Calculated properties

GaBN2 (P-6m2) | rev-vdW-DF2 | volume per atom: 12.7 Å^3/atom
WAlO4 (C2/m), +1% biaxial strain in the (100) plane | PET-MAD-S 1.6+D3(BJ) (machine-learned potential) | volume per atom: 9.9 Å^3/atom [measured: unstrained WAlO4 (C2/m): volume 9.78 Å³/atom (diffraction)]
Li3BrI2 (Imm2) | PET-OMat-S (machine-learned potential) | volume per atom: 30.6 Å^3/atom
NaAu3MnTe4 (P-43m) | hybrid DFT (HSE06) | net spin moment: 0.35 μB/atom